With DFT (PBE), we obtain for a Hf-on-Ti substitution (site 2 of 5) in NbTi7Si8 in Pmmm, No. 47 (sublattice concentration 1/14) a unit-cell edge length a of 4.326 angstrom, a lattice parameter b of 7.280 angstrom, a length of lattice vector c of 7.606 angstrom, a mean dopant-site bond length (CN = 12) of 2.839 angstrom and a volumetric strain based on volume per atom of 1.420 %.
With DFT (r2SCAN), we obtain for Hf2Ni2PbSi in P-4m2, No. 115 (remark: doubtful: it includes the strain energy of another functional's geometry) an excess enthalpy over a mechanical mixture of F-43m HfNiSi and F-43m HfNiPb of 53.10 meV per atom.
Calculations on the Ti2WSi6 (100) surface in C2/m, No. 12 (slab thickness = 8.1 Å) with DFT (PBEsol) yield a work function φ of 4.24 eV.
Calculations on the (110) face of Cs (caesium) in Fm-3m, No. 225 (slab thickness = 16.1 Å) with MACE-MPA-0 (machine-learned potential) yield an E_surf of 0.00 J/m2.
Calculations on K2NaAlAsP in Ima2, No. 46 with DFT (PBEsol) (remark: doubtful: it includes the strain energy of another functional's geometry) yield a ΔHf of -0.55 eV atom⁻¹.
With DFT (PBEsol), we obtain for SbAsTa2O8 in P1, No. 1 an average distance from Sb to its 3 nearest neighbors of 2.068 angstrom.
With DFT (PBE), we obtain for tetragonal sodium tetrathioantimonate in P-421c, No. 114 a direction-averaged optical dielectric constant of 4.628 and an orientationally averaged refractive index in the long-wavelength limit of 2.151.
Calculations on the PtNi2 (001) surface in Immm, No. 71 (slab thickness = 15.5 Å) with DFT (PBEsol) yield an E_surf of 2.35 J/m2.
With DFT (PBEsol), we obtain for TaNbW3 in I4mm, No. 107 a mean density of states in a window of roughly ±0.2 eV centred on EF of 0.508 states/eV per atom.
Calculations on the ordered Ga0.5Al0.5N (11-20) surface in P3m1, No. 156 (slab thickness = 4.7 Å) with HSE06@PBE yield an ionization potential (IP) of 6.32 eV.
With DFT (PBEsol), we obtain for the (110) surface of Si2N2O in Cmc21 (9.4 Å film) an EA of 3.09 eV.
With DFT (PBEsol), we obtain for the InGaAl2P4 (11-20) surface in R3m, No. 160 (slab thickness = 9.8 Å) an ionization potential (IP) of 5.50 eV.
With DFT (PBE), we obtain for MnFePtNi9 in P4mm, No. 99 a mean density of states in a window of roughly ±0.4 eV centred on EF of 1.137 states/eV per atom, a spin polarization ratio near the Fermi energy of -41.42 %, a highest spin moment of any atom of 3.379 Bohr magnetons and an excess enthalpy over a mechanical mixture of P4/mmm Fe2PtNi9 and P4/mmm Mn2PtNi9 of -0.796 meV per atom.
With DFT (PBE), we obtain for the Mg2Ti3O8 (100) surface in C2/m, No. 12 (slab thickness = 9.7 Å) an ionization potential (IP) of 6.12 eV.
With PW91, we obtain for NiAg in P4/mmm, No. 123 a highest spin moment of any atom of 0.325 Bohr magnetons.
Calculations on a Se-on-P substitution in ordered InAs0.75P0.25 in P-43m, No. 215 (sublattice concentration 1/4) with DFT (PBE) yield a theoretical energy gap between occupied and unoccupied states of 0.000 eV.
Calculations on KO3Br in R3m with r2SCAN+D3(BJ)-ATM yield a V/N of 16.5 Å³/atom. Experimentally, KO3Br (R3m) has a volume of 16.95 Å³/atom (diffraction).
Calculations on a neutral N vacancy (next to 6 Ti) in HfZrTi4N6 in P-1 (24-atom cell, from the pure elements) with DFT (PBEsol) (remark: doubtful: it relaxed to a cell whose proportions differ from the given one's by over 8%) yield a formation energy E_f of 2.84 eV.
Calculations on the (010) face of Li2CuO2 (dilithium cuprate) in Immm, No. 71 (slab thickness = 7.4 Å) with DFT (PBEsol) yield an E_surf of 0.68 J/m2.
With PW91, we obtain for Co3Ag in I4/mmm a theoretical band gap of 0.00 eV.
With DFT (PBE), we obtain for the ordered Sc0.8Ga0.2N (110) surface in C2/m, No. 12 (slab thickness = 8.9 Å) (remark: doubtful: it includes the strain energy of another functional's geometry) an E_surf of 2.50 J/m2.
Calculations on the WSiO4 (110) surface in I41md, No. 109 (slab thickness = 8.7 Å) with DFT (PBE) (remark: doubtful: it includes the strain energy of another functional's geometry) yield an E_surf of 0.53 J/m2.
With PBE+D3(BJ), we obtain for PbSnI4 in R-3m a theoretical widest gap in the density of states around EF of 1.897 eV and a theoretical energy gap between occupied and unoccupied states of 1.897 eV.
With DFT (PBE), we obtain for Na2PdAs2 in Cmcm, No. 63 (remark: without LO-TO splitting) a maximum zone-center phonon frequency (no LO-TO splitting) of 274 cm-1.